Crystal	Space group	System	Theory	Result	experiment
titanium vanadium nickel silicide (TiVNi2Si2)	Pmn2_1	-	DFT-HSE06	calculated band gap 0.00 eV	-
cubic double perovskite Ba2CaO6Re	-	-	DFT-PBE	volume 15.0 Å3/atom	volume = 14.66 Å³/atom (diffraction)
Li3As	P63/mmc	-	DFT-r2SCAN	volume 15.9 Å3/atom	volume = 16.27 Å³/atom (diffraction)
barium cobalt gallium oxide (Ba4Co2Ga2O11)	R-3m	-	r2SCAN+U	mass density 6.05 g/cm³; E_hull (compound itself excluded from the hull) 76 meV/atom	-
rubidium copper indium chloride (Rb2CuInCl6)	Cmc2_1	NM calculation	r2SCAN+rVV10	volume 25.6 Å3/atom	-
europium gold antimonide (EuAuSb)	P6_3/mmc	-	DFT-PBE	magnetic moment per atom 2.33 μB per atom	saturation moment per atom = 2.28 μB (single crystal, in a saturating field, along c, Isothermal magnetization at 2 K)
strontium magnesium rhenium oxide (Sr2MgReO6)	C2/m	-	DFT-PBE	mass density 6.35 g/cm³; E_hull (compound itself excluded from the hull) -23 meV/atom; cohesive energy 5.60 eV atom⁻¹; Fermi-level density of states 0.38 per eV per atom	-
AsEuGeIr2	I4mm	-	DFT-r2SCAN	volume 18.5 Å3/atom	-